At the DFT (LDA) level, LaRu3As2 (P6/mmm) ((0001) biaxial strain, ε = +1.6%) shows a density of states within about 0.2 eV of the Fermi level of 0.656 states/eV per atom.
According to DFT (r2SCAN), NaBiO2 (C2/c) (remark: without LO-TO splitting) has a highest zone-center phonon of 495 cm⁻¹.
At the hybrid DFT (HSE06) level, cobalt blue (CoAl2O4) (remark: not the ground state) shows a calculated band gap of 4.83 eV. In experiments on CoAl2O4 (Fd-3m), the band gap is 3.9 eV (powder, nanostructure, diffuse reflectance).
At the PET-OMAD-S (machine-learned potential) level, AsInS2Te (Imm2) shows a volume of 29.1 Å³ per atom.
At the PBE+D3(BJ) level, hawleyite (cadmium sulphide) ((001) biaxial strain, ε = -3%) shows a calculated smallest direct gap of 1.081 eV. Measurements on unstrained CdS (sphalerite, F-43m) find a band gap of 2.4 eV.
At the DFT (r2SCAN) level, TiVO4 (Pmn21) shows a density of states within about 0.4 eV of the Fermi level of 0.286 states/eV per atom, a spin polarisation near the Fermi level of 99.74 % and a largest spin moment on one atom of 1.069 μB.
According to SCAN, CsInNb2O7 (P4/mmm) has a calculated band gap of 0.43 eV.
According to SCAN, Sn2CSe6 (C222) has a calculated band gap of 0.00 eV.
At the DFT-PBE level, Ni4In7Sb (R3m) ((0001) biaxial strain, ε = +1.2%) shows a strain normal to the (0001) plane of -1.198 %.
At the SCAN level, D022 titanium trialuminide shows a density of states within about 0.2 eV of the Fermi level of 0.414 states/eV per atom and a mean Fermi velocity of 4.957 10⁵ m/s.
According to DFT-PBE, ordered InGa0.5Al0.5Se3 (P-6m2) has a formation energy of -0.47 eV per atom.
According to DFT-PBEsol, Cs2NaInCl6 (Fm-3m) (+1.6% biaxial strain in the (001) plane) has a mean electronic relative permittivity of 2.931, a long-wavelength refractive index (mean over directions) of 1.712 and a birefringence (extraordinary less ordinary index) of -0.002.
According to DFT (r2SCAN), GeC5Si2 (Cm) (uniaxial [100] strain of +1%) has a longest distance from C to its first shell of neighbours of 2.015 Å and a mean transverse strain of -0.102 %.
According to DFT-PBEsol, NaMn7O7F (P3m1) (remark: not the ground state) has a calculated band gap of 0.00 eV.
At the PBE+D3(BJ) level, InSbSTe2 (R3m) (in the BiSbSTe2 lattice) shows a mean distance to the nearest neighbour of 2.887 Å and a mean distance from the In site to its 3 nearest neighbours of 2.680 Å.
At the DFT-PBE level, Ag2CeAs2 (P-3m1) ((10-10) biaxial strain, ε = -0.5%) shows a volume of 22.3 Å³ per atom.
At the DFT-PBEsol level, LaIn2 (Imma) shows a formation energy of -0.56 eV per atom.
At the DFT-PBEsol level, PbSn4S5 (I4/mmm) (+1.6% biaxial strain in the (001) plane, other dimensions held) shows an energy relative to the unstrained cell of 5.902 meV/atom and a mean in-plane stress, positive in tension of 2.421 GPa.
At the DFT-PBEsol level, ordered HgSe0.75S0.25 (P-43m) ((001) biaxial strain, ε = +2.4%) shows an energy relative to the unstrained cell of 3.615 meV/atom and a mean in-plane stress, positive in tension of 0.882 GPa.
At the SevenNet-0 (machine-learned potential) level, Pb2TiSnO6 (Pmm2) shows a volume of 13.8 Å³ per atom.
At the SevenNet-0 (machine-learned potential) level, ordered Sc0.5In0.5N (P4/mmm) (uniaxial [001] strain of +2%) (remark: without LO-TO splitting) shows a highest zone-center phonon of 425 cm⁻¹.
According to MS2, TiS (P63/mmc) (-0.5% uniaxial strain along [0001]) has a density of states within about 0.2 eV of the Fermi level of 0.572 states/eV per atom and a mean Fermi velocity of 2.730 10⁵ m/s.
According to DFT-PBEsol, ordered Ga0.5Al0.5As0.5Sb0.5 (P3m1) (pressure: 1.5 GPa) has a volume of 25.1 Å³ per atom.
According to DFT-PBE, β-quartz silica has a volume of 14.0 Å³ per atom. When it is measured, the volume is 13.23 Å³/atom (diffraction).